First-principles data

Crystal; Space group; System; Method; Remark; Result; lab value
Ba2PdO3; Immm; -; MACE-MPA-0 (machine-learned potential); -; volume 18 Å³/atom; volume 17.39 Å³/atom (diffraction)
α-TiAu; -; (001)-plane biaxial strain: -1%; rSCAN; -; "density of states within about 0.2 eV of the Fermi level 0.480 states/eV per atom; mean Fermi velocity 4.315 10⁵ m/s; energy relative to the unstrained cell 1.625 meV/atom; mean in-plane stress, positive in tension -1.560 GPa"; -
HfZrRuCo; F-43m; -; MACE-MPA-0 (machine-learned potential); -; lowest optical phonon at the zone centre (negative if imaginary) 129.6 cm⁻¹; -
AgGaSe2; Cm; -; HSEsol; -; calculated band gap 0.0 eV; AgGaSe2 (I-42d): band gap 1.81 eV (298 K, direct)
Co2PtPd8; C2/m; -; MACE-MPA-0 (machine-learned potential); without LO-TO splitting; top optical phonon 198 cm-1; -
CaZrP2O8; C2/m; -; DFT (r2SCAN); -; mean electron mass 1.68 m_e; -
NiSe2; P63/mmc; -; rVV10; -; energy of formation -0.1 eV/atom; NiSe2 (Pa-3): formation enthalpy -109 kJ/mol (give or take 0.044, at 298 K)
CaPdS2O; Cmcm; at the lattice parameters of SrPdS2O; DFT (r2SCAN); -; "mean distance to the nearest neighbour 2.249 Å; mean distance from the Ca site to its 2 nearest neighbours 2.617 Å"; -
C18H14O2Te2; P-1; -; r2SCAN+D3(BJ); -; energy of formation 0.0 eV/atom; -
Cs3K2AgSb2; R-3m; -; DFT (r2SCAN); -; energy of formation -0.6 eV/atom; -
Sc2PdSb3; P-4m2; -1.5% biaxial strain in the (001) plane; SevenNet-l3i5 (machine-learned potential); doubtful: it relaxed to a cell whose proportions differ from the given one's by over 8%; volume 22 Å³/atom; -
Ti3NbCN2; Imm2; -; PET-OMat-S (machine-learned potential); -; energy of formation -1.2 eV/atom; -
Re5Ga; Cmmm; at the lattice parameters of Mn5Ga; optB86b-vdW; -; calculated band gap 0.0 eV; -
CaMgTa4O10; Amm2; -; HLE17; -; calculated smallest direct gap 0.843 eV; -
MnH2; I4/mmm; pressure: 15 GPa; MS-B86bl; not the ground state; "density of states within about 0.4 eV of the Fermi level 0.392 states/eV per atom; largest spin moment on one atom 2.421 μB"; -
NdSb2O4Cl; P4/mmm; -; hybrid DFT (HSE06); doubtful; calculated band gap 1.5 eV; -